Calculated properties

Ga3N2As in Imm2, sheared by +4.5% between the [100] and [010] axes by r2SCAN+D3(BJ) → theoretical VBM–CBM gap 0.00 eV
cubic perovskite PbSnO3 in Pm-3m by DFT-HSE06 → theoretical VBM–CBM gap 2.68 eV; vs expt.: PbSnO3 (Fd-3m): band gap = 2.8 eV (powder, UV-vis diffuse reflectance)
lithium metaborate in P21/c, -2.25% strain applied along the [001] axis by revPBE+D3 → theoretical VBM–CBM gap 6.09 eV; vs expt.: unstrained LiBO2 (P21/c): optical gap = 7.56 eV (vacuum-UV transmission cutoff)
YScInN3 in P3m1 by DFT-PBEsol → theoretical VBM–CBM gap 1.12 eV